DFT results

- Lu3NTe3 [P-62m]: PET-OMat-S (machine-learned potential) volume 27 A^3/atom
- SrGeMoO₆ [P312]: rVV10 volume 14 A^3/atom
- defect chalcopyrite zinc gallium selenide: PET-OMat-S+D3(BJ) (machine-learned potential) volume 24 A^3/atom
- TiZrGe (titanium zirconium germanide) [Cmcm], ε_biax = -1.2% in the (001) plane: PET-MAD-S 1.6 (machine-learned potential) volume 18 A^3/atom
- GeSb2S4 [R-3m]: rev-vdW-DF2 volume 22 A^3/atom
- VTiCN [P4/mmm]: PET-OMAD-S (machine-learned potential) volume 9 A^3/atom
- Mn₃Co₂O₅ (manganese cobalt oxide) [R3̄m], ε_biax = -2.25% in the (112̄0) plane: DFT (PBE) volume 10 A^3/atom
- ordered In₀.₈Al₀.₂P₀.₈Sb₀.₂ [Cm]: PBEsol+D3 volume 26 A^3/atom
- InGaAlN₃ (indium gallium aluminum nitride) [P3m1], ε_biax = +0.75% in the (112̄0) plane: DFT (PBE) volume 11 A^3/atom
- CuPt-ordered In₀.₅Ga₀.₅Sb, under an applied pressure of 4 GPa: MACE-MPA-0 (machine-learned potential) volume 31 A^3/atom
- KRuSn₂O₆ (potassium ruthenium tin oxide) [P4/mmm]: DFT (PBEsol) volume 13 A^3/atom
- AlB₂N₂P [Cm]: PET-OMat-S (machine-learned potential) volume 13 A^3/atom
- Sr2HfTiO6 [Fm-3m]: DFT (PBEsol) (remark: doubtful: the cells may differ in a second way, such as a distortion that only some of them made, so their differences needn't come from the stated change) volume 13 A^3/atom
- Zr₃SiO₈ [P4̄3m]: DFT (r2SCAN) volume 11 A^3/atom
- Zn-Pb-Sn compound Zn₂PbSn [Pm], ε_biax = +1% in the (001) plane: DFT (PBE) volume 23 A^3/atom
- demicheleite-(Br) (BiSBr) [Pnma]: PBE+D3(BJ) volume 27 A^3/atom [experiment: volume 26.00 Å³/atom (diffraction)]